Simulation summary

crystal	symmetry	system	functional	remark	result	measured
Cs₅Sb₃Sr₂	I4/mmm	-	DFT-PBEsol	without LO-TO splitting	ω_max(Γ) 121 cm-1	-
HfO₈Si₃	C2/m	N_O center (site 1 of 3), x_N = 12.5%	DFT-PBEsol	-	unit cell dimension a 8.622 angstrom; lattice parameter b 5.771 angstrom; cell parameter along the c axis 4.362 angstrom; average distance from the dopant site to its 3 nearest neighbors 1.902 angstrom; relative change in mean atomic volume 1.298 %	-
zinc-blende gallium arsenide	F4̄3m	Cd_Ga center, substitution level 1/16	DFT (LDA)	-	computed energy gap between occupied and unoccupied states 0.000 eV	-
GeSi5N8	Pm	neutral Si vacancy (site 2 of 5), 28-atom cell	DFT-PBE	doubtful: the moment doesn't fit the electron count, so bands are partly filled on this k-mesh	net spin magnetic moment per cell 2.957 Bohr magnetons; largest atomic spin magnetic moment 0.661 Bohr magnetons	-
CdCr₂S₄ (cadmium chromium sulfide)	I4₁/amd	-	DFT-PBE	-	unit cell dimension a 7.295 angstrom; cell parameter along the c axis 10.31 angstrom	-
GeSi₃Sn₂	P3m1	-	DFT-PBE	doubtful: it includes the strain energy of another functional's geometry	formation enthalpy 0.13 eV/atom	-
AgCaP	P6̄2m	-	DFT-PBEsol	-	formation enthalpy -0.81 eV/atom	-
(112̄0) C₂PbSi surface	R3m	10.2 Å slab	DFT-PBEsol	-	CBM depth below vacuum 3.61 eV	-
monoclinic gallium telluride	C2/m	-	HSE06@PBE	-	computed band-gap energy 1.27 eV	band gap 1.66 eV (monoclinic layered, photoluminescence)
fcc silver	-	Sn_Ag center, substitution level 1/27	DFT-PBE	-	unit cell dimension a 4.162 angstrom; average distance from the dopant site to its 12 nearest neighbors 2.973 angstrom; relative change in mean atomic volume 0.900 %	-
AlNbO₈ScTa	P2	-	DFT-PBE	-	direction-averaged hole mass mh (harmonic mean) 1.845 m_e	-
Os₃P₈Ru	C2/m	-	PET-OMat-S (machine-learned potential)	-	isotropic aggregate VS 3.902 km/s; θD from the mean sound velocity 523.0 K	-
(0001) layered hexagonal aluminum nitride surface	-	18.8 Å slab	DFT-PBE	-	average nearest-neighbor distance 1.915 angstrom; film thickness (nucleus to nucleus) 16.87 angstrom; minimum interatomic distance 1.914 angstrom	-
NiTi	P2₁/m	Bᵢ (q = 0) center, (010)-oriented, in-plane biaxial strain of -1.5%, supercell size 24 atoms	DFT-PBE	-	N(E) within ~0.4 eV of EF 0.915 states/eV per atom	-
H₄Mg₃O₅	P3̄m1	V_H (q = 0) center (site 1 of 2), calculated in a cell of 48 atoms	PBEsol+D3	-	net spin magnetic moment per cell 1 Bohr magnetons; largest atomic spin magnetic moment 0.608 Bohr magnetons	-
CoFeNi	I4mm	-	PET-OMat-S (machine-learned potential)	-	incompressibility 170 GPa	CoFeNi (alloy, Fm-3m): bulk modulus 177 GPa (from single-crystal sound velocities)
C₄Ge₂Si₅Sn	Pm	-	DFT-PBE	-	N(E) within ~0.4 eV of EF 0.213 states/eV per atom	-
C₃NTi₄	R3̄m	-	DFT (r2SCAN)	-	N(E) within ~0.2 eV of EF 0.195 states/eV per atom	-
orthorhombic strontium hafnate	Pnma	V_Hf (q = 0) center, calculated in a cell of 40 atoms	DFT-PBEsol	-	net spin magnetic moment per cell 4 Bohr magnetons; largest atomic spin magnetic moment 0.427 Bohr magnetons	-
Fe2CoAl	P4/mmm	(110) surface, 5.8 Å film	BLYP	-	N(E) within ~0.2 eV of EF 1.061 states/eV per atom; spin polarisation of the electronic states near the Fermi level -53.60 %; largest atomic spin magnetic moment 2.454 Bohr magnetons	-
CuAu-ordered AlGaN₂	-	-	WC	-	V/N 11.0 A^3/atom	-
Mo₂NiPt₄Si₅	Pm	Sb_Si center (site 5 of 5), substitution level 1/10	DFT-PBEsol	-	N(E) within ~0.4 eV of EF 0.451 states/eV per atom	-
S₂SeZn₃	P3m1	-	HSE06@PBE	-	computed largest spacing between adjacent energy levels near the Fermi level 2.684 eV; computed energy gap between occupied and unoccupied states 2.684 eV	-
CdMgO₄Zn₂	Pm	-	SevenNet-0+D3(BJ) (machine-learned potential)	-	formation enthalpy -1.66 eV/atom	-
cubic diamond (carbon)	-	(111) slab, H-capped slab of thickness 16.5 Å	DFT-PBEsol	-	CBM depth below vacuum 0.82 eV	-
Co₂Pd	P3̄m1	-	DFT-PBE	-	unit cell dimension a 2.629 angstrom; cell parameter along the c axis 6.301 angstrom	-
B₂InN₃	Cm	-	PET-MAD-S 1.6 (machine-learned potential)	-	incompressibility 145 GPa	-
Mo2AsP	Pmn21	(100) surface, 9.9 Å film	DFT (LDA)	-	N(E) within ~0.2 eV of EF 0.660 states/eV per atom	-
Hf₂S₅Se₃Zr₂	-	atomically thin sheet	DFT-PBE	doubtful: it includes the strain energy of another functional's geometry	mixing enthalpy ΔH_mix with respect to HfZrSe₄ and HfZrS₄ in the same 2D structure 1.204 meV per atom	-
InN₆Sc₃Y₂	Pm	V_Sc (q = 0) center (site 3 of 3), calculated in a cell of 36 atoms	DFT-PBE	doubtful: the moment doesn't fit the electron count, so bands are partly filled on this k-mesh	computed largest spacing between adjacent energy levels near the Fermi level 1.403 eV; computed energy gap between occupied and unoccupied states 0.000 eV	-
Rh₂TiW	P4/mmm	-	DFT-PBE	-	N(E) within ~0.2 eV of EF 0.897 states/eV per atom; avg. Fermi velocity vF 3.834 10⁵ m/s	-
C₆LiNa₅	Imm2	-	DFT-PBEsol	-	incompressibility 32 GPa	-